Simulation summary

compound  symmetry  case  theory  remark  result  expt.
rock-salt scandium(III) nitride  Fm-3m  -  DFT (PBEsol)  -  mean atomic volume 11.2 A^3/atom  volume = 10.94 Å³/atom (diffraction)
SnSiO4  C2221  P substituting for O (site 1 of 2), 1 in 16  SevenNet-l3i5+D3(BJ) (machine-learned potential)  -  substitutional energy 4.41 eV  -
silicon(IV) oxide  -  (110) surface slab, thickness: approx. 11 Å  DFT (r2SCAN)  -  conduction band minimum below the vacuum level 4.20 eV  -
In4GaAs2Sb3  Cm  neutral antisite gallium on the antimony sublattice (site 3 of 3), vs. pure elements, 30 atoms/cell  DFT (r2SCAN)  doubtful  defect formation energy 1.40 eV  -
GaBN2  P3m1  (11-20) face, film thickness 7.2 Å  HSE06@PBE  -  calculated min. direct gap 3.294 eV  -
titanium monoaluminide  P4/nmm  (100) face, film thickness 8.4 Å  DFT (r2SCAN)  -  mean NN distance 2.686 Å; distance between the top and bottom atomic planes of the slab 6.889 Å; separation of the closest pair of atoms 2.575 Å  -
In2AlPSb2  Imm2  (010) surface, 4.4 Å film  DFT (PBE)  -  ionization energy 4.52 eV  -
Heusler ZrCo2Sn  Fm-3m  -  DFT (PBEsol)  -  magnetic moment per atom 0.50 Bohr magnetons per atom  saturation moment per atom = 0.378 μB (at 4.2 or 5 K)